crystal & symmetry & system & theory & remark & result & observed \\
\hline
K$_2$O$_6$TaV & P4/mmm & - & PET-MAD-S 1.6 (machine-learned potential) & - & volume 12 Å³ per atom & - \\
AuBr & Fm-3m & - & MACE-MPA-0 (machine-learned potential) & - & volume 25 Å³ per atom & AuBr (I41/amd): volume 27.85 Å³/atom (diffraction) \\
O$_2$Si & Ima2 & (100) in-plane biaxial strain of +0.75% & MACE-MPA-0 (machine-learned potential) & - & volume 19 Å³ per atom & unstrained O2Si (P3221): volume 12.56 Å³/atom (diffraction) \\
Cu$_2$O$_2$Pb & C2/c & (001) in-plane biaxial strain of -0.75% & DFT-PBE & doubtful & hole mass (harmonic mean over directions) 1.524 m_e & - \\
O$_8$Ti$_3$V & P-4m2 & +1.5% axial strain in the [001] direction & DFT (LDA) & - & largest spin moment on one atom 1.025 μB & - \\
Mo2Se3Te & P3m1 & -0.5% uniaxial strain along [11-20] & PBE+D3(BJ) & - & mean transverse strain 0.092 % & - \\
ordered Al$_{0.5}$Ga$_{0.5}$P$_{0.5}$As$_{0.5}$ & Fmm2 & - & GFN1-xTB (tight binding) & - & volume 22 Å³ per atom & - \\
C$_3$Si$_2$Ta & Cm & - & DFT-PBE & doubtful: it includes the strain energy of another functional's geometry & formation energy 0.5 eV per atom & - \\